DFT (PBEsol) run on Al₂Se₃ in #9, ε_biax = -1% in the (001) plane finished: V/N = 24.1 Å³/atom [measured: unstrained Al2Se3 (Cc): volume 24.63 Å³/atom (diffraction)]
mBEEF run on Au₅Ag in #187 finished: V/N = 17.0 Å³/atom
DFT-LDA run on VCr in Pm-3m finished: V/N = 11.6 Å³/atom
DFT (PBEsol) run on ZrTiTa4Mo6 in C2/m finished: V/N = 16.4 Å³/atom
MS-B86bl run on LaSbO4 in I41/a finished: V/N = 14.7 Å³/atom
DFT-LDA run on La₃ZnN in #123 finished: V/N = 22.7 Å³/atom
HSE03 run on V₄InAlC₂ in #187 finished: V/N = 12.4 Å³/atom
SevenNet-0 (machine-learned potential) run on Ti3Ag2NiGaAl2 in Amm2 (remark: doubtful: it relaxed to a cell whose proportions differ from the given one's by over 8%) finished: V/N = 15.7 Å³/atom
DFT (PBEsol) run on ZnIn₂TiO₆ in #146, ε_[0001] = -3%, uniaxial finished: V/N = 11.3 Å³/atom
MACE-MPA-0+D3(BJ) (machine-learned potential) run on B3 BeTe finished: V/N = 22.3 Å³/atom
r²SCAN+D3(BJ)-ATM run on AgHfZn4 in P6/mmm finished: V/N = 15.7 Å³/atom
r2SCAN meta-GGA run on In₅Br₃I₂ in #12 finished: V/N = 38.7 Å³/atom
r2SCAN meta-GGA run on LaO₂ in #12 finished: V/N = 15.5 Å³/atom
DFT-LDA run on SBr in #41, under an applied pressure of 6 GPa finished: V/N = 20.2 Å³/atom [measured: SBr (Aea2) at ambient pressure: volume 30.02 Å³/atom (diffraction)]
HSE06 hybrid DFT run on Ta2NbAsP2 in Amm2 finished: V/N = 16.2 Å³/atom
rev-vdW-DF2 run on 2H-TaS₂, ε_[11̄00] = +3%, uniaxial finished: V/N = 19.5 Å³/atom [measured: unstrained TaS2 (P63/mmc): volume 19.18 Å³/atom (diffraction)]
r2SCAN meta-GGA run on Ga₂SbAs in #8 finished: V/N = 25.7 Å³/atom
r2SCAN meta-GGA run on Ag₂Al₂SSe₃ in #5 finished: V/N = 23.7 Å³/atom
PET-OMat-S (machine-learned potential) run on Sc₂GaAlN₄ in #10, ε_[100] = +2%, uniaxial finished: V/N = 10.4 Å³/atom
DFT (PBEsol) run on LuTaN2 in P63/mmc finished: V/N = 11.3 Å³/atom
EAM (force field) run on Ag2Cu3 in C2/m finished: V/N = 14.4 Å³/atom
DFT (PBEsol) run on Co2NiPt2Cu in I4/mmm finished: V/N = 12.3 Å³/atom
MACE-MPA-0 (machine-learned potential) run on KBaSrO₆I in #146 finished: V/N = 19.0 Å³/atom
HSE06 hybrid DFT run on Ag₂CuAl in #47 finished: V/N = 15.5 Å³/atom